With MACE-MPA-0 (machine-learned potential), we obtain for BeHgZn2S4 (R3m) an incompressibility of 66 GPa.
Calculations on the lanthanum scandium indium nitride LaScInN$_3$ (Imm2) with PBEsol yield a calculated smallest direct gap of 0.378 eV.
Calculations on the magnesium beryllium zinc selenide Mg$_2$BeZnSe$_4$ (I-42m) with LDA yield a hole effective mass (harmonic mean over directions) of 0.409 m0.
With MACE-MPA-0+D3(BJ) (machine-learned potential), we obtain for the barium lanthanum tantalum selenide Ba$_2$LaTaSe$_6$ (R-3) (remark: without LO-TO splitting) an ω$_{max}$(Γ) of 240 cm⁻¹.
With LDA+U, we obtain for the potassium lanthanum terbium sulfide K$_3$La$_2$TbS$_6$ (C2/m) a net magnetic moment μ of 0.50 μB per atom.
With r2SCAN+rVV10, we obtain for ferroelectric NbLiO$_3$ a volume per atom of 10.5 Å³ per atom. As measured, it has a volume of 10.62 Å³/atom (diffraction).
Calculations on the Al-Pb compound Al$_4$Pb (I4/m) with HSE06 yield a calculated band gap of 0.00 eV.
Calculations on the Y-Sn compound YSn (P2$_1$/m) with rev-vdW-DF2 yield a volume per atom of 27.2 Å³ per atom.